[HSE06+D3] SnIn2Te [I-42d]: highest Γ-point phonon frequency without LO–TO splitting (HSE06) = 210 cm^-1
[DFT-HSE06] Zn5SeS4 [I-4]: E_f = -0.9 eV/atom
[Meep, on r2SCAN] YLiB [Cmcm]: ER of the wire-grid polarizer (WGP) at 365 nm = 13.6 dB, transmittance of the wire-grid polariser at a wavelength of 365 nm = 59 %
[DFT-r2SCAN] Co3Mn2Th [P6/mmm]: modulus of elasticity in shear = 27 GPa, modulus of elasticity in tension = 77 GPa
[r2SCAN with the coupling to phonons] famatinite-type Cu3AsSe4: electronic heat capacity coefficient calculated with r2SCAN, after any correction for spin-orbit interaction = 5.34 mJ/(mol K²)
[DFT-r2SCAN] SrCaP2 [P-62m], (10-11) surface: γ_surf = 0.9 J/m2
[phonons at Γ and the response to a field (r2SCAN)] K2SO3 [P-3m1]: static dielectric constant used in AMSET = 6.9, ħω_po = 30 meV
[r2SCAN+rVV10] LiNdOTe [P4/nmm] (remark: 4f moments left out): net magnetic moment μ = 0.0 μ_B/atom
[linear response in r2SCAN] YRe2SiC [Pnma]: EPC constant λ calculated with r2SCAN = 0.32
[r2SCAN+rVV10] Rb4BeP2 [R-3m]: E_f = -0.5 eV/atom
[DFT-r2SCAN] ZrHf7O16 [P-1]: calculated electronic band gap = 4.5 eV
[r2SCAN+rVV10] (1 0 0)-oriented cristobalite-type phosphorus oxynitride surface [I2_12_12_1]: γ_surf = 1.4 J/m2
[DFT-r2SCAN] Sc3Se4 [Cmmm]: atomic volume = 23 A^3/atom
[G₀W₀@r2SCAN, with spin-orbit coupling where it matters, averaged at 300 K, over all directions] Y3LaS6 [P2_1/m]: average effective mass of holes in one-shot GW = 0.705 m₀
[DFT-r2SCAN] (2 0 -1)-oriented CuHf3Si3 surface [C2/m]: workfunction = 4.5 eV
[DFT-r2SCAN] PdNaF3 [Pnma]: atomic volume = 13 A^3/atom
[AMSET without the carriers' screening of phonons (r2SCAN's bands fitted to HSE06's, with spin-orbit coupling)] wurtzite-derived Mg2SbN3: μh (AMSET, 600 K) = 7 cm²/(V s), p-type PF_max (AMSET, 600 K) = 3.9 μW/(cm K²), S (AMSET, p = 10¹⁹ cm⁻³, T = 600 K) = 425 μV K⁻¹, p-type zT_max at 600 K for an assumed κ_lat = 0.21, AMSET hole mobility along the second-best axis at 600 K = 2 cm²/(V s), polar optical phonon scattering rate of holes in the pure crystal at 600 K = 138.5 per ps
[HSEsol, of the electrons alone, at long wavelengths] Li2GeTe3 [Cmc21]: birefringence = 0.234, refractive index n = 2.539
[DFT-r2SCAN] Ga2Mo3TaC2 [P3m1]: modulus of elasticity in shear = 101.4 GPa, modulus of elasticity in tension = 261 GPa
[DFT-r2SCAN] VTa2C3 [P-3m1]: C*ab = 6, L* = 72.9, color coordinate a* = 3, colour coordinate b* = 5, minimum principal-axis plasma energy ħω_p,min = 3.54 eV, second-largest principal plasma energy ħω_p as a fraction of the largest = 0.93
[DFT-r2SCAN] rhombohedral BiAlO3 [R3c], (0001) surface: γ_surf = 1.1 J/m2
[DFT-r2SCAN] ZnBeSi2P4 [I-4]: bulk modulus = 97 GPa
[HSE06+D3] CaOHI [P6_3mc]: highest Γ-point phonon frequency without LO–TO splitting (HSE06) = 3746 cm^-1, fraction of the total IR intensity in the strongest line (HSE06) = 34 %, IR intensity of the strongest mode (HSE06) = 527 km/mol per formula unit, summed intensity of all IR-active modes per unit volume with the HSE06 hybrid functional = 20.46 km/mol per Å³
[DFT-HSE06] chalcopyrite silver aluminum telluride: calculated direct gap Eg^dir = 2.12 eV, calculated electronic band gap Eg with SOC included = 1.92 eV; vs measured: band gap 2.2 eV (chalcopyrite), band gap 2.3 eV
[DFT-r2SCAN] Pr5GeSi2 [I4/mcm]: modulus of elasticity in shear = 31 GPa, modulus of elasticity in tension = 80 GPa
[DFT-r2SCAN] AlB2-type Al2Th: E_f = -0.5 eV/atom; vs measured: formation enthalpy -140 kJ/mol (298 K, direct synthesis calorimetry)
[r2SCAN+rVV10] (2 1 1)-oriented Cu2AgAsTe4 surface [I-42m]: γ_surf = 0.4 J/m2
[r2SCAN+U+rVV10] MgNiF6 [R-3]: modulus of elasticity in shear = 42 GPa, modulus of elasticity in tension = 100 GPa
[DFT-r2SCAN] (1 2 0)-oriented Bi6Al2Ca5 surface [Pbam]: γ_surf = 0.4 J/m2
[r2SCAN+rVV10] Cs2NaBiBr6 [Fm-3m], (100) surface: γ_surf = 0.3 J/m2
[DFT-HSE06] MoMgYNaO6 [P2_1]: calculated electronic band gap = 4.1 eV
[HSE06 with independent particles] InAuSe2 [I-42m]: ε∞ (HSE06-IPA) = 6.80, linear absorption coefficient at a wavelength of 248 nm from HSE06 hybrid-functional bands = 97.22 per μm